## SRO (SrRuO3) (Cmcm), under an applied pressure of 5 GPa
PBEsol results
remark: doubtful: the k-mesh, or the interpolation on it, may be too coarse
density of states at the Fermi level: 0.420 states/eV per atom

## AuHgPb8 (C222)
r2SCAN+rVV10 results
remark: doubtful
density of states at the Fermi level: 0.340 states/eV per atom

## face-centered cubic platinum
LAK results
density of states at the Fermi level: 2.068 states/eV per atom
mean Fermi velocity: 3.785 10⁵ m/s
shear modulus (Hill average): 34.71 GPa
Young's modulus (Hill average): 98.63 GPa
elastic constant C11: 248.9 GPa
elastic constant C12: 187.4 GPa
experimental value: shear modulus = 59.7 GPa, Young's modulus = 171 GPa (fcc, 293 K, static), C11 = 347 GPa (fcc), C12 = 250.7 GPa (single crystal, 300 K)

## MnPdPtNi (Pmmm), at 8 GPa
PBE results
density of states at the Fermi level: 0.832 states/eV per atom
mean Fermi velocity: 3.393 10⁵ m/s
spin polarisation near the Fermi level: -1.56 %
largest spin moment on one atom: 3.564 μB

## β-manganese dioxide
PBEsol results
remark: not the ground state
density of states at the Fermi level: 0.120 states/eV per atom
spin polarisation near the Fermi level: 34.10 %
largest spin moment on one atom: 2.340 μB
experimental value: ordered moment = 2.34 μB (rutile, for Mn, neutron scattering)

## ordered W0.5Mo0.5O2 (Cmmm), uniaxial [010] strain of -1.5%
RPBE results
density of states at the Fermi level: 0.319 states/eV per atom

## CuZnH3 (Pm-3m)
PBEsol results
density of states at the Fermi level: 0.226 states/eV per atom

## ordered AgGaS0.5Se1.5 (P3m1)
PBE+D3(BJ) results
remark: doubtful
density of states at the Fermi level: 0.725 states/eV per atom